First-principles data

DFT-HSE06 run on ZnIn2Se2Te2 [I-4], configurationally random alloy finished: calculated energy gap = 1.66 eV
r2SCAN with HSE06 band edges run on AgScSe2 [P-3m1], scandium-on-silver antisite (Sc_Ag) (remark: further charges may be stable) finished: ε(+1/+2) − Ev = 1.10 eV, Ec − ε(+1/+2) = 0.42 eV
r2SCAN+U run on (110)-oriented Li2FeSiO4 surface [Pmn21], Fe-terminated, with O beneath finished: depth of empty surface states below the conduction band minimum = 0.10 eV, isotropic surface stress f (tensile positive) = -0.4 N/m
r2SCAN with HSE06 band edges run on chalcopyrite Ga2AsP, oxygen substitutional on arsenic (O_As), at the allowed chemical potentials that minimize its formation energy finished: E_form (EF at midgap) = 2.35 eV
DFT-r2SCAN run on beta-PtO2 [Pnnm] finished: calculated energy gap = 0.83 eV [expt.: PtO2 (P-3m1): band gap = 1.8 eV (nanostructure, quoted from Jin et al.)]
r2SCAN+rVV10 run on Sr2CaP4 [Fdd2], neutral P vacancy, site 16b at 0.08 0.5 0.49, P-rich finished: unrelaxed E_form = 2.01 eV, total moment difference (final − initial) = 1 Bohr magnetons
DFT-r2SCAN run on (0001)-oriented Sc5Sn3 surface [P63/mcm], Sc3Sn3-terminated, with 2 Sc beneath finished: work function φ = 4.36 eV
DFT-r2SCAN run on Bi2Pd(SeO3)4 [P21/c], (100) surface, ending in O over BiO finished: calculated E_gap at the surface = 2.21 eV
DFT-HSE06 run on (001)-oriented CaSn2F6 surface [P-1], F-terminated, with Sn beneath, from the bulk band edges finished: E_vac − E_CBM = 1.81 eV
CCSD(T) embedded in RPA+ run on anatase TiO2, He_i diffusion, q=0 (remark: this method missed its lab check) finished: energy barrier for migration in three dimensions = 0.20 eV
DFT-r2SCAN run on (001)-oriented Li2LaTa2O7 surface [I4/mmm], terminated by a half layer of Li, with O beneath finished: specific surface energy = 0.87 J/m²
DFT-r2SCAN run on (001)-oriented Pr3SbO7 surface [Cmcm], Pr2O3-terminated, with 2 O beneath, from the bulk band edges (remark: 4f levels left out) finished: E_vac − E_CBM = 0.88 eV
DFT-r2SCAN run on Ca3ScAl8 [R3m], (0001) surface, ending in Ca over Al, Ca, 3 Al and Sc and, on the other side, ending in 3 Al over Ca finished: mean E_surf = 1.04 J/m², mean tensile surface stress τ (in-plane average) = 1.4 N/m
DFT-r2SCAN run on (001)-oriented Cu2MgSiSe2S2 surface [Fmm2], terminated by a half layer of Cu, with 2 S beneath, from the bulk band edges finished: E_vac − E_CBM = 3.20 eV
r2SCAN+rVV10 with HSE06 band edges run on Ge8Te7Se [R3m], arsenic substitutional on germanium (As_Ge), Wyckoff position 3a (0, 0, 0.5) finished: unpaired-spin count for q = +1 = 0.00, unpaired-spin count for q = 0 = 1
DFT-HSE06 run on Cd2ZnSe2S [Cmc21], sulfur-site vacancy (V_S) (remark: further charges may be stable) finished: ε(0/+2) − Ev = 1.03 eV, Ec − ε(0/+2) = 1.00 eV